According to r2SCAN, Sc$_5$GeSeS$_4$ (C2/m) (+3.6% biaxial strain in the (010) plane) has a volume of 22 Å³ per atom.

At the rVV10 level, Co$_2$Ga$_2$Se$_5$ (P$\bar{3}$m1) shows a lowest optical phonon at the zone centre (negative if imaginary) of -56.98 cm⁻¹.

According to MACE-MPA-0 (machine-learned potential), VPd3 (Pm-3m) has a volume of 15 Å³ per atom. In experiments on VPd3 (I4/mmm), the volume is 14.34 Å³/atom (diffraction).

According to PBEsol, Co2PdFe2 (C2/m) has a volume of 12 Å³ per atom.

According to PBEsol, Ru$_4$Cu (Immm) (-1.2% biaxial strain in the (001) plane) has a density of states within about 0.2 eV of the Fermi level of 0.989 states/eV per atom, an energy relative to the unstrained cell of 7.326 meV/atom and a mean in-plane stress, positive in tension of -7.571 GPa.

According to LDA, Sb2TeSeS (C2/m) (remark: doubtful: it includes the strain energy of another functional's geometry) has a formation energy of -0.2 eV per atom.

According to HSE06+BSE, MgGaSiN$_3$ (Cc) has a reflectance at 589 nm of 14.22 % and a refractive index at 589 nm of 2.211.

At the HSE06 level, Ba2HgSe2F2 (P-4m2) shows a calculated smallest direct gap of 2.144 eV.

At the PET-MAD-S 1.6 (machine-learned potential) level, stannite Cu2HgGeS4 (I-42m) shows a volume of 20 Å³ per atom. As measured, it has a volume of 19.84 Å³/atom (diffraction).

According to PET-OMat-S (machine-learned potential), MgV2O5 (Cmcm) has a volume of 13 Å³ per atom.

According to PBEsol+DMFT, CoPd (R$\bar{3}$m) (at 9 GPa) has a largest lasting moment of a d shell in the paramagnet of 1.843 μB and a largest instantaneous moment of a d shell of 1.949 μB.

At the PET-OMat-S (machine-learned potential) level, CdBe$_3$S$_3$Te (R3m) shows a lowest optical phonon at the zone centre (negative if imaginary) of 81.37 cm⁻¹.